DFT results

CsCl-type lead(II) selenide
functional: r2SCAN+rVV10
volume: 26.1 Å^3/atom
measured: PbSe (Fm-3m): volume = 28.67 Å³/atom (298 K, diffraction)

monoclinic potassium hexaiodorhenate(IV) (#14)
functional: r2SCAN+rVV10
calculated electronic band gap: 1.48 eV

tetragonal NaCuSe (#129)
functional: r2SCAN
enthalpy of formation: -0.73 eV atom⁻¹

Pt2SeBr2 (C2/c)
functional: r2SCAN
enthalpy of formation: -0.35 eV atom⁻¹

orthorhombic GaIrO4 (#65)
functional: r2SCAN
enthalpy of formation: -1.33 eV atom⁻¹

orthorhombic EuAu2 (#74)
functional: r2SCAN+U, with Eu²⁺ and U = 5 eV
lowest-lying empty 4f level position calculated with r2SCAN + Hubbard U: 8.6 eV
r2SCAN+U energy of the highest occupied 4f state: -1.8 eV

orthorhombic vanadium(II) iodide (#62)
functional: PBE+D3
enthalpy of formation: -0.38 eV atom⁻¹
measured: VI2 (P-3m1): formation enthalpy = -262 kJ/mol (298 K)

triclinic Mn5P3N8 (#1)
functional: r2SCAN
volume: 10.8 Å^3/atom

RbCoO3 (P63/mmc)
functional: r2SCAN
mass density: 4.35 g/cm3
energy relative to competing phases: 109 meV/atom
cohesive energy of the solid: 3.98 eV atom⁻¹
total DOS at the Fermi energy: 0.46 per eV per atom

CrB-type ZrPt
functional: PBE
bulk modulus B: 166 GPa

rhombohedral BaMg(BF4)F3 (#148)
functional: r2SCAN
enthalpy of formation: -3.70 eV atom⁻¹

orthorhombic CaReB4 (#65)
functional: PBE
mass density: 7.19 g/cm3
energy relative to competing phases: -1 meV/atom
cohesive energy of the solid: 6.17 eV atom⁻¹
total DOS at the Fermi energy: 0.15 per eV per atom

tetragonal AgHg2GaTe4 (#115)
functional: r2SCAN
net magnetization: 0.00 μ_B/atom

monoclinic Sc2FeSi2 (#12), double counting: fixed, kelvin: 600
functional: PBEsol+DMFT at 600 K with a fixed double counting, paramagnetic
paramagnetic DMFT band gap: 0.0 eV
DMFT quasiparticle mass enhancement m*/mb: 1.2
linear specific-heat coefficient γ (DMFT, per f.u.): 10.9 mJ/(mol K²)
largest PM-state long-lived site magnetic moment along one axis calculated with DMFT: 0.4 μ_B
maximum root-mean-square z component of the instantaneous local moment in DMFT: 1.79 μ_B

tetragonal KLi2Te2 (#139)
functional: PBE
mass density: 3.59 g/cm3
energy relative to competing phases: 85 meV/atom
cohesive energy of the solid: 2.68 eV atom⁻¹
total DOS at the Fermi energy: 0.56 per eV per atom

rhombohedral LiBi2OsO6 (#146)
functional: r2SCAN
enthalpy of formation: -1.38 eV atom⁻¹

rhombohedral Ag2Sr(CO3)2 (#166)
functional: r2SCAN
volume: 13.7 Å^3/atom

tetragonal lanthanum chromate(V) (#141)
functional: PBE
net magnetization: 0.17 μ_B/atom

hexagonal EuAuAs (#194)
functional: r2SCAN
maximum on-site magnetic moment: 6.87 μ_B
net magnetization: 1.15 T
modulus of the electron spin polarization P(EF): 84 %
magnetic energy difference ΔE = E_other − EFM (lowest-energy other order): 12 meV per magnetic atom
measured: saturation moment per atom = 2.273 μB (in a saturating field, in the basal plane, 2 K, vibrating sample magnetometry)

CdI2-type tin(IV) selenide
functional: optB86b-vdW
mass density: 5.84 g/cm3
energy relative to competing phases: -19 meV/atom
measured: density = 6.01 g/cm³ (trigonal)

YPb (I41/amd)
functional: r2SCAN
volume: 28.3 Å^3/atom

tetragonal SmAg2Ge2 (#139)
functional: the Hubbard-I limit (on PBEsol, with multiplets scaled to measurement)
E(empty 4f) − EF: 0.66 eV
Ln valence from DFT+Hubbard-I: 3

orthorhombic Cs2TlI3 (#36)
functional: PBE
calculated electronic band gap: 3.43 eV

RbFeSiO4 (Pna21)
functional: r2SCAN+U
maximum on-site magnetic moment: 3.79 μ_B
net magnetization: 0.00 T
magnetic energy difference ΔE = E_other − EFM (lowest-energy other order): -10.9 meV per magnetic atom